DFT results

When B2 CuTi is calculated with SevenNet-0 (machine-learned potential) (remark: without LO-TO splitting), the highest Γ-point phonon frequency is 175 1/cm.
We ran PET-OMAD-S (machine-learned potential) on Ti2Ga (space group P63/mmc) (remark: without LO-TO splitting) and found that its highest Γ-point phonon frequency is 288 1/cm.
When BiCuO<sub>2</sub> (space group P6<sub>3</sub>/mmc) is calculated with DFT-PBEsol (remark: without LO-TO splitting), the highest Γ-point phonon frequency is 690 1/cm.
When AlNbTaTi (space group F-43m) (using the TiTaMoAl cell parameters) is calculated with SOGGA (remark: without LO-TO splitting), the highest Γ-point phonon frequency is 337 1/cm.
We ran DFT-r2SCAN on Al<sub>2</sub>Ga<sub>2</sub>NSb<sub>3</sub> (space group Cm) (remark: without LO-TO splitting) and found that its highest Γ-point phonon frequency is 528 1/cm.
When BaIr<sub>2</sub>Ni (space group R3m) is calculated with DFT-r2SCAN (remark: without LO-TO splitting), the highest Γ-point phonon frequency is 235 1/cm.
When silver indium selenide (AgInSe<sub>2</sub>) (space group R-3m) (uniaxial [1-100] strain of -1.5%) is calculated with DFT-r2SCAN (remark: without LO-TO splitting), the highest Γ-point phonon frequency is 178 1/cm. Experimentally, unstrained AgInSe2 (I-42d) has a highest zone-centre phonon of 219 cm⁻¹ (single crystal, polarised far-infrared reflectivity at room temperature).
When S<sub>5</sub>TeV<sub>2</sub>Zr (space group P3m1) is calculated with rVV10 (remark: without LO-TO splitting), the highest Γ-point phonon frequency is 366 1/cm.